DFT results

Ge1 O4 Si1 (110) surface (No. 109), 8.6 Å film; PBEsol; calculated smallest direct gap: 2.982 eV
diamond-cubic Ge (111) surface, 6.7 Å film, hydrogen-capped; HSE03; calculated smallest direct gap: 1.091 eV
zinc blende SiGe; optB88-vdW; calculated smallest direct gap: 1.698 eV
CaMgTe2 (P3m1), (11-20) surface, 4.7 Å film; LAK; calculated smallest direct gap: 3.131 eV
3R-MoS2 (R3m), sheet, 1 layer; rSCAN; calculated smallest direct gap: 1.883 eV
barium strontium chloride (BaSrCl$_4$) (No. 123), (101)-oriented surface, 8.2 Å film; PBE; calculated smallest direct gap: 5.235 eV
greenockite (CdS), (10$\bar{1}$0)-oriented surface, 14.3 Å film; PBE0@PBE; calculated smallest direct gap: 2.989 eV [observed: bulk CdS (P63mc): band gap = 2.42 eV (bulk)]
rhombohedral Sb$_2$Se$_3$ (No. 166), isolated sheet, 2 layers; PBE+D4; calculated smallest direct gap: 0.335 eV [observed: bulk Sb2Se3 (Pnma): smallest direct gap = 1.22 eV]
magnesium sulfide (MgS$_2$) (No. 166), (11$\bar{2}$0)-oriented surface, 7.9 Å film; rVV10; calculated smallest direct gap: 1.339 eV
GaAlPSb (R3m), (11-20) surface, 8.3 Å film; HSE06@PBE; calculated smallest direct gap: 1.709 eV
tetragonal BaO$_2$ (001) surface, 3.5 Å film; HSE06@PBE; calculated smallest direct gap: 4.622 eV
Bi4S3Se3 (C2/m), sheet, 1 layer; PBE0@PBE; calculated smallest direct gap: 2.477 eV
Br2 Cs2 I4 Sn1 (No. 44); PBE; calculated smallest direct gap: 0.514 eV [observed: Br2 Cs2 I4 Sn1 (alloy, Fm-3m): optical gap = 1.4 eV (film, UV-vis-NIR absorption edge)]
rock salt SrO (110) surface (No. 225), 7.2 Å film; HSE06; calculated smallest direct gap: 2.892 eV [observed: bulk SrO (NaCl type, Fm-3m): smallest direct gap = 5.79 eV (single crystal, 2 K, direct gap at X point)]
hafnium zirconium oxide (HfZrO$_4$) (No. 59); HSE06@PBE; calculated smallest direct gap: 6.273 eV
cesium potassium oxide (CsKO) (No. 216); HSE06@PBE; calculated smallest direct gap: 4.066 eV